Crystal  Space group  expt.  Functional  Remark  Calculated band gap [eV]
nickel platinum fluoride (NiPt₂F₁₁)  #72  -  HSE06  -  0.09
C2H4K2N2O5  P21/c  -  r2SCAN+rVV10  -  3.44
barium plutonium oxide (Ba₂PuO₅)  #15  -  HSE06  -  2.70
TlAgAuS2  P2/c  -  HSE06  -  0.00
Ba-Pd-Au compound Ba₁₂Pd₅Au  #12  -  r2SCAN+rVV10  -  0.00
TiVO4  P1  -  r2SCAN+U  -  0.79
(NH₄)₂CdNi(SCN)₆  #14  -  HSE06  -  4.34
hafnium telluride (Hf₂Te₃)  #11  -  HSE06  -  0.00
MgWO4  P2/c  band gap 4.95 eV (77 K, excitation threshold of thermally stimulated luminescence)  GW (G0W0 from r2SCAN)  -  5.00
lithium thallium neptunium fluoride (LiTlNpF₆)  #163  -  HSE06  -  4.17
Cu1 Ni2 O8 P2  #14  -  HSE06  -  3.92
F10 Nb1 Sb1  #2  -  GW (G0W0 from r2SCAN)  -  9.75
Zr2Co2Ga  Immm  -  r²SCAN  -  0.00
Fe1 La1 O6 Sn1 Sr1  #7  -  r2SCAN+U  -  2.79
C₃₀H₂₄N₄  #2  -  HSE06  -  1.10
C18H24CuN12O10V2  P-1  -  HSE06  -  4.26
Rb3CrPu2Se6  C2/m  -  HSE06  -  1.27
lead titanium oxide (PbTiO₃)  #12  -  HSE06  -  3.45
AgCO2N3  Pbcm  -  r²SCAN  -  2.73
cerium magnesium chloride (CeMgCl₆)  #12  -  HSE06  -  2.78
Sc-In-Sn compound ScIn₂Sn  #123  -  r²SCAN  -  0.00
titanium vanadium nitride (TiVN)  #129  -  HSE06  -  0.00
bismuth niobium telluride (BiNb₆Te₈)  #147  -  r²SCAN  -  0.00
MgCd4Se5  R3m  -  GW (G0W0 from r2SCAN)  -  2.04
Br4 Cs5 I1  #139  -  r2SCAN+rVV10  -  4.37
FrF4  P21/c  -  r²SCAN  -  2.60
barium lanthanum niobium oxide (Ba₂LaNbO₆)  #148  -  HSE06  -  4.68
cesium cerium samarium sulfide (Cs₂CeSm₂S₆)  #12  -  HSE06  4f levels left out  2.53
lithium copper aluminum sulfide (LiCuAl₂S₄)  #82  -  r²SCAN  -  2.72
rubidium mercury chloride (RbHg₅Cl₁₁)  #12  -  r2SCAN+rVV10  -  3.02
rubidium protactinium uranium sulfide (Rb₃PaU₂S₆)  #12  -  r2SCAN+rVV10  -  0.00
iron chromium selenide (Fe₂CrSe₄)  #2  -  HSE06  -  0.75